Calculated properties

| crystal | space group | system | functional | remark | result | measured |
|---|---|---|---|---|---|---|
| ZrSn₃Te₈ | R-3m | - | PBEsol | - | E_form -0.25 eV atom⁻¹ | - |
| KTiO₃ | P4mm | - | MACE-MPA-0 (machine-learned potential) | - | E_form -2.41 eV atom⁻¹ | - |
| Nb₇Mo | Pm-3 | - | GFN1-xTB (tight binding) | - | volume 19.5 A^3/atom | - |
| VS2 | - | sheet | r²SCAN | doubtful | net spin moment 0.34 μB per atom | - |
| ScGeSe₂I | I-4m2 | biaxially strained by -1.6% in the (001) plane | PBEsol | - | a-axis lattice constant 4.147 Å; c-axis lattice parameter 16.71 Å; density 4.650 g/cm3; average distance from each atom to its closest neighbor 2.654 Å; distance from selenium to the closest atom in its first coordination shell 2.546 Å; longest Se bond length in the first coordination shell 2.701 Å | - |
| AsF5 | I4/m | at 2 GPa | SevenNet-l3i5+D3(BJ) (machine-learned potential) | - | volume 12.3 A^3/atom | AsF5 (P63/mmc) at ambient pressure: volume 15.42 Å³/atom (diffraction) |
| ScGe2SbTe5 | P3m1 | - | HSE06 | - | theoretical band gap 0.65 eV | - |
| ZrSi₂N₄ | P2₁/m | - | PBEsol | - | volume 12.4 A^3/atom | - |
| InAlO3 | Cm | - | PBE | doubtful | hole effective mass (harmonic mean over directions) 3.237 m_e | - |
| Ba₂SrTi₃O₉ | Pmm2 | sheared by +4.5% between the [100] and [001] axes | PBE | doubtful: the cells may differ in a second way, such as a distortion that only some of them made, so their differences needn't come from the stated change | electron effective mass m* 0.77 m_e | - |
| NbNiSi | F-43m | - | AM05 | - | elastic constant C44 81.33 GPa; Poisson's ratio (Hill) 0.319; longitudinal sound speed in the polycrystalline material 6.648 km s⁻¹; S-wave velocity of the polycrystalline material 3.430 km s⁻¹; Debye temperature ΘD from the average sound velocity 466.3 K | - |
| PtSSe | - | two-dimensional crystal | LDA | doubtful | workfunction 4.92 eV | - |
| HfZr₂TiO₈ | C222 | biaxially strained by +3% in the (001) plane | r²SCAN | doubtful | electron effective mass m* 1.05 m_e | - |
| Cr3Fe3Bi2 | P-6m2 | - | PBEsol | - | net spin moment 0.89 μB per atom | - |
| In₃PSb₂ | I4/mmm | uniaxial strain ε = -0.8% along [001] | PBE | - | DOS within ~0.2 eV of EF 0.612 states/eV per atom; ΔE vs. the undeformed cell 0.384 meV atom⁻¹; uniaxial normal stress (compression negative) -0.565 GPa | - |
| CoPtPd₂Si₄ | Pm | uniaxial strain ε = +0.75% along [001] | MACE-MPA-0 (machine-learned potential) | - | volume 14.1 A^3/atom | - |
| CrTiZrN3 | Imm2 | +1% biaxial strain in the (001) plane | PBE | - | volume 10.4 A^3/atom | - |
| Sr₂OCl₂ | Cmmm | pressurized to 6 GPa | PET-OMAD-S (machine-learned potential) | - | volume 20.7 A^3/atom | - |
| CdSiO3 | C2/m | -3% biaxial strain in the (100) plane | HSE06@PBE | - | theoretical minimum direct band gap 3.799 eV | unstrained CdSiO3 (P21/c): band gap 5.1 eV (powder, 10 K, synchrotron UV-VUV luminescence excitation edge) |
| SnGeO2 | Cm | - | LDA | - | electron effective mass m* 0.34 m_e | - |
| GaB₅N₄As₂ | P3m1 | pressurized to 8 GPa | GFN1-xTB (tight binding) | - | volume 9.8 A^3/atom | - |
| calcite-type vanadium borate | - | biaxially strained by -0.5% in the (0001) plane | MACE-MPA-0 (machine-learned potential) | - | volume 9.3 A^3/atom | unstrained VBO3 (R-3c): volume 8.64 Å³/atom (diffraction) |
| wurtzite InN | P63mc | - | r²SCAN | - | elastic constant C44 50.69 GPa; Poisson's ratio (Hill) 0.322; HV (empirical estimate) 8.554 GPa; longitudinal sound speed in the polycrystalline material 5.603 km s⁻¹; S-wave velocity of the polycrystalline material 2.873 km s⁻¹; Debye temperature ΘD from the average sound velocity 383.6 K | Knoop hardness 1140 kgf/mm², or 11.18 GPa (wurtzite), Debye temperature 660 K (wurtzite, calorimetric, calorimetry); InN (P63mc): C44 55 GPa (film, grazing-incidence inelastic x-ray scattering) |
| TaOsMgZn | P4mm | pressurized to 8 GPa | PBEsol | - | DOS within ~0.2 eV of EF 0.478 states/eV per atom; mean Fermi speed 4.353 10⁵ m/s | - |
| CaCNP | R3m | - | vdW-DF-cx | - | electron effective mass m* 1.09 m_e | - |
| Ni₄Al₃Pt | Im-3m | - | PET-OMat-S (machine-learned potential) | - | volume 12.4 A^3/atom | - |
| Al₈As₇Sb | Pm | biaxially strained by +1% in the (001) plane | PBEsol | without LO-TO splitting | top zone-centre optical mode 364 1/cm | - |
| Ge₈SSe₄Te₃ | Pm | uniaxial strain ε = +3% along [010] | rVV10 | - | theoretical band gap 0.55 eV | - |
| CuAg2TeS3I | Cm | - | PBE | without LO-TO splitting | top zone-centre optical mode 314 1/cm | - |
| BaSnS₂ | R-3m | - | PBE | - | E_form -1.33 eV atom⁻¹ | - |
| SnO (tin monoxide) | - | two-dimensional crystal | r²SCAN | - | electron effective mass m* 0.97 m_e | - |
| Bi₃SbTe₆ | R3m | - | vdW-DF-cx | - | volume 34.3 A^3/atom | - |